Computed values

| crystal | symmetry | case | theory | result | expt. |
|---|---|---|---|---|---|
| C1 Hf2 N4(01-11) | P-3m1 | - | r²SCAN | surface energy 1.04 J/m² | - |
| SbSeBr | Pnma | - | r²SCAN+rVV10 | shear modulus 10 GPa; Young's modulus 26 GPa | - |
| Zr5Sn3 | P63/mcm | - | r²SCAN | magnetic moment 0.00 μB per atom | - |
| Co1 Hf1 Si1 | Pnma | - | PBEsol+DMFT at 600 K with a fixed double counting | magnetic ions' share of the states at the poorer edge of the gap by DMFT, taken as 0 if there is no gap or a wide band sets it 0.00 %; mean lasting moment of the Co atoms by DMFT 0.20 μB | - |
| Co2NbGa | Fm-3m | j: 0.0, double counting: fixed, bands: pbesol, kelvin: 600 | PBEsol+DMFT at 600 K with J = 0 eV and a fixed double counting, paramagnetic | paramagnet's gap by DMFT 0.0 eV; mass enhancement by DMFT 1.44; electronic heat capacity coefficient γ by DMFT, per formula unit 18.7 mJ/(mol K²); paramagnet's largest lasting local moment along one axis by DMFT 0.24 μB; largest instantaneous local moment along one axis by DMFT 1.58 μB | - |
| Ge1 Ta1 | P2_13 | - | linear response in r²SCAN | electron-phonon coupling λ in r2SCAN 0.33 | - |
| Ba2BN2Br | R-3m | - | r²SCAN | formation energy -1.60 eV per atom | - |
| Os1 Sn1 Th2 | P2_1/m | - | r²SCAN+rVV10 | shear modulus 33 GPa; Young's modulus 88 GPa | - |
| O5 Si1 V2(112) | I4_1/amd | - | r²SCAN | surface energy 1.55 J/m² | - |
| N4 O1 Ti5 | Immm | double counting: fixed, bands: pbesol, kelvin: 600 | PBEsol+DMFT at 600 K with no U on the anions and a fixed double counting, paramagnetic | paramagnet's gap by DMFT 0.0 eV; mass enhancement by DMFT 1.22; electronic heat capacity coefficient γ by DMFT, per formula unit 14.4 mJ/(mol K²); paramagnet's largest lasting local moment along one axis by DMFT 0.15 μB; largest instantaneous local moment along one axis by DMFT 1.504 μB | - |
| Al1 Ba2 S5 Sb1(011) | Pnma | - | r²SCAN+rVV10 | surface energy 0.38 J/m² | - |
| Fe2O2(TeO3) | P21/c | - | r²SCAN+U | magnetic moment 0.00 μB per atom | - |
| Ag2 Hg1 S2 Se2 Sn1 | C2 | - | r²SCAN+rVV10 | density 6.06 g/cm³; energy above competing phases 25 meV/atom; cohesive energy 3.02 eV/atom | - |
| corundum-type In2O3 | R-3c | (0001) surface | r²SCAN | surface energy 1.36 J/m² | - |
| Mn1 O5 V2 | Cmcm | - | HSE | formation energy -2.46 eV per atom | - |
| alpha-copper(II) metavanadate | P-1 | - | r²SCAN+U+rVV10 | magnetic moment 0.00 μB per atom | - |
| double perovskite Sr2ZnTeO6 | I4/m | - | r²SCAN+U | magnetic moment 0.00 μB per atom | - |
| Cu1 In1 Mg2 Se4 | I-42m | - | r²SCAN+rVV10 | formation energy -0.97 eV per atom | - |
| Ca1 O6 Sr5 | C2/m | - | r²SCAN | shear modulus 62 GPa; Young's modulus 153 GPa | - |
| Fe3Co4Ga | P4/mmm | - | PBEsol+DMFT at 600 K with a fixed double counting | magnetic ions' share of the states at the poorer edge of the gap by DMFT, taken as 0 if there is no gap or a wide band sets it 0.00 %; mean lasting moment of the Fe atoms by DMFT 2.48 μB | - |
| Pt12Si5 | P4/n | - | r²SCAN | magnetic moment 0.00 μB per atom | - |
| wurtzite boron nitride | - | - | HSE | computed band gap 6.53 eV | BN (hexagonal, P63/mmc): band gap 5.9 eV (direct) |
| Sn1 Ti5 | P2_1/m | - | r²SCAN | largest atomic moment 0.74 μB; magnetisation 0.00 T; size of the spin polarisation at Fermi level 0.00 % | - |
| langasite-type Pb3Mn3(TeO6)(PO4)2 | - | - | r²SCAN | formation energy -1.90 eV per atom | - |
| H2 Na1 Pd3 | Cmmm | - | r²SCAN | bulk modulus 114 GPa | - |
| Gd1 La2 O3 | Immm | - | r²SCAN | formation energy -3.02 eV per atom | - |
| w-aluminium nitride | - | - | r²SCAN | density 3.27 g/cm³; energy above competing phases -1623 meV/atom; cohesive energy 5.82 eV/atom | density 3.255 g/cm³ (hexagonal, 298 K), cohesive energy 5.85 eV per atom (with the zero-point energy taken out) |
| MgF2 (magnesium difluoride) | Pbcn | - | HSE | computed band gap 9.66 eV | MgF2 (P42/mnm): band gap 12.2 eV |
| Bi1 Ga1 O4 | Cmmm | - | HSE | computed least direct gap 1.09 eV; computed band gap with spin-orbit coupling 1.14 eV; density 8.156 g/cm³; energy above competing phases 124 meV/atom | - |
| orthorhombic MgGeN2 | Pna21 | - | an optimally tuned hybrid (PBE-based, with a spin-orbit correction) | computed excess of the least direct gap over the band gap, by the optimally tuned hybrid 0.00 eV | - |
| Ni3 Ti2 Zn1 | P-3m1 | - | GGA-PBEsol | shear modulus 52 GPa; Young's modulus 142 GPa | - |
| ZnBeO2 | Pna21 | - | r²SCAN | bulk modulus 183 GPa | - |